Calculated properties

formula & symmetry & system & theory & remark & result & experimental value \\
\hline
orthorhombic ordered Hf$_{0.25}$Ti$_{0.75}$O$_{2}$ & Cmmm, No. 65 & +3% biaxial strain parallel to (010) & PBE & doubtful & average electron effective mass 1.15 m₀ & - \\
CdCl2-type NiI2 & R-3m & - & PBE & not the ground state & largest local magnetic moment (spin contribution) 1.273 μB & ordered moment 1.6 μB (for Ni, at 4.2 K) \\
AgAl & Pm & +1.5% biaxial strain in the (001) plane & r2SCAN & - & maximum first-shell bond length around silver 2.979 angstrom; lattice strain perpendicular to the (001) planes -1.451 % & - \\
monoclinic GeHf$_{2}$N$_{4}$ & P2$_{1}$/m, No. 11 & - & r2SCAN & - & calculated smallest valence-to-conduction band gap at the same k-point 1.977 eV & - \\
hexagonal Er$_{3}$Mn$_{3}$Co$_{8}$B$_{4}$ & P6/mmm, No. 191 & - & PBE & - & length of lattice vector a 5.048 angstrom; c 9.817 angstrom & - \\
calcite-type InBO3 & R-3c & -4.5% biaxial strain in the (10-10) plane & PBEsol & - & average electron effective mass 0.45 m₀ & - \\
B1 InN & - & - & LAK & - & average volume per atom 13.0 Å3/atom & InN (P63mc): volume 15.39 Å³/atom (diffraction) \\
m-HfO$_{2}$ & - & +0.5% biaxial strain parallel to (010) & PBE & - & harmonic average of the effective mass of holes over crystal directions 2.359 m₀ & - \\
rhombohedral NaYAsBr & R3m, No. 160 & - & GW (G₀W₀@PBE) & - & calculated smallest valence-to-conduction band gap at the same k-point 3.052 eV & - \\
trigonal ordered CdSe$_{0.5}$Te$_{0.5}$ & P3m1, No. 156 & +1.5% biaxial strain parallel to (0001) & PBE & - & lattice strain perpendicular to the (0001) planes -1.142 % & - \\
tetragonal NbZr$_{3}$O$_{8}$ & I4/mmm, No. 139 & - & PBE & - & arithmetic mean of the Voigt and Reuss shear moduli 99.35 GPa; E$_{VRH}$ 262.1 GPa; C11 493.6 GPa; C12 118.0 GPa; C13 114.0 GPa; C33 495.8 GPa & - \\
Ga3AlP2Sb2 & Fmm2 & - & PBE & - & calculated E$_{g}$ 0.20 eV & - \\
monoclinic ordered Mg$_{0.25}$Zn$_{0.75}$O & Cc, No. 9 & -2% biaxial strain parallel to (001) & PET-OMat-S (machine-learned potential) & - & average volume per atom 12.1 Å3/atom & - \\
cubic perovskite LaAlO$_{3}$ & - & constrained to the YAlO$_{3}$ lattice & PBE & - & average nearest-neighbor distance ⟨d$_{NN}$⟩ 2.008 angstrom; mean bond length between the La site and its 12 nearest neighbours 2.622 angstrom & - \\
orthorhombic Hg$_{6}$SeTe$_{5}$ & Cmmm, No. 65 & - & r2SCAN & - & E$_{form}$ -0.05 eV atom⁻¹ & - \\
orthorhombic Sc$_{3}$Ni$_{6}$Bi$_{2}$Sb$_{3}$ & Pmmn, No. 59 & - & PBE & - & largest local magnetic moment (spin contribution) 0.000 μB & - \\